Y2Ga2AlN5 in I-4m2 | PET-OMAD-S (machine-learned potential) | average volume per atom: 13.5 Å³/atom
tetragonal GeS2 in I-42d | DFT-PBE (remark: doubtful: it relaxed to a cell whose proportions differ from the given one's by over 8%) | average volume per atom: 25.5 Å³/atom [experiment: volume 22.88 Å³/atom (diffraction)]
Zn5S3Te2 in R3m | DFT (LDA) | average volume per atom: 22.0 Å³/atom
GeI2 in P42/mnm | DFT-PBE | average volume per atom: 38.3 Å³/atom [experiment: GeI2 (P-6m2): volume 32.94 Å³/atom (diffraction)]
NbSi8Ti2V in Pmm2 | DFT-PBE | average volume per atom: 14.2 Å³/atom
wurtzite CGe in P63mc, starting from the wurtzite structure | GFN1-xTB (tight binding) | average volume per atom: 12.4 Å³/atom
W3MnCo4P4 in Pm, -1.6% biaxial strain in the (010) plane | MACE-MPA-0 (machine-learned potential) | average volume per atom: 11.6 Å³/atom
C6Cr22Mo in Fm-3m | DFT-PBE | average volume per atom: 10.2 Å³/atom
ordered Sn0.5Ge0.5O2 in Cmmm, uniaxially strained by -1.5% along [010] | PET-MAD-S 1.6 (machine-learned potential) | average volume per atom: 10.5 Å³/atom
LiRb2S4V in Fddd | DFT-PBEsol | average volume per atom: 27.0 Å³/atom [experiment: volume 27.53 Å³/atom (diffraction)]
CdCl2-type Cl2Mg | DFT (LDA) | average volume per atom: 20.9 Å³/atom [experiment: volume 21.88 Å³/atom (diffraction)]
WC-type NNb in P-6m2, uniaxially strained by +2% along [0001] | WC | average volume per atom: 10.9 Å³/atom [experiment: unstrained NNb (P-6m2): volume 10.44 Å³/atom (diffraction)]
Ti2PtCu in P4/mmm | DFT-PBEsol | average volume per atom: 14.7 Å³/atom
Cl12Cs4HfTi in R-3m | PET-OMat-S (machine-learned potential) | average volume per atom: 33.7 Å³/atom
Sr2ZrSnO6 in Pmm2 | MACE-MPA-0+D3(BJ) (machine-learned potential) | average volume per atom: 14.1 Å³/atom
AgAlCdSc in F-43m | PET-OMat-S (machine-learned potential) | average volume per atom: 19.2 Å³/atom
C2Hf2SiTa in P3m1 | DFT-PBEsol | average volume per atom: 13.6 Å³/atom
C15 Au2Na | DFT-PBEsol | average volume per atom: 19.8 Å³/atom [experiment: volume 20.16 Å³/atom (diffraction)]
GaAlO3 in R32, -1.2% biaxial strain in the (11-20) plane | DFT-PBEsol | average volume per atom: 9.0 Å³/atom
Ba2BiO6Ta in P4/mmm | DFT-PBEsol | average volume per atom: 15.8 Å³/atom
BrCl2K3 in P-6m2, P-6m2-type order, 38% pairs of dissimilar atoms | MACE-MPA-0+D3(BJ) (machine-learned potential) | average volume per atom: 32.7 Å³/atom
ordered Sc0.8In0.2N in R-3m | PET-MAD-S 1.6 (machine-learned potential) | average volume per atom: 11.5 Å³/atom
C2Mo3N4Ti3 in P-3m1 | DFT-r2SCAN | average volume per atom: 10.2 Å³/atom
Hf2NbNiSi4 in Pm | DFT-r2SCAN | average volume per atom: 15.7 Å³/atom
vacancy-ordered double perovskite Cl6Cs2Sn in Fm-3m | DFT-PBEsol | average volume per atom: 30.9 Å³/atom [experiment: volume 30.78 Å³/atom (diffraction)]
ordered Cd0.5Zn0.5F2 in Cmmm, uniaxially strained by -3% along [100] | AM05 | average volume per atom: 13.1 Å³/atom
HfO4Sn in Cmmm, biaxially strained by +1% in the (001) plane | DFT-r2SCAN | average volume per atom: 12.4 Å³/atom
CrFe2Al in Fm-3m | DFT-PBEsol | average volume per atom: 11.0 Å³/atom
ordered W0.875Mo0.125 in P-4m2, uniaxially strained by +3% along [110] | DFT-r2SCAN | average volume per atom: 16.3 Å³/atom
F3Sb in Pnma | PET-OMAD-S (machine-learned potential) | average volume per atom: 15.7 Å³/atom [experiment: F3Sb (Ama2): volume 16.76 Å³/atom (diffraction)]
GaIn2Se3 in C2/m | PBE+D3(BJ) | average volume per atom: 24.8 Å³/atom
AgIO3 in P63 | MACE-MPA-0 (machine-learned potential) | average volume per atom: 18.2 Å³/atom [experiment: AgIO3 (Pca21): volume 15.94 Å³/atom (diffraction)]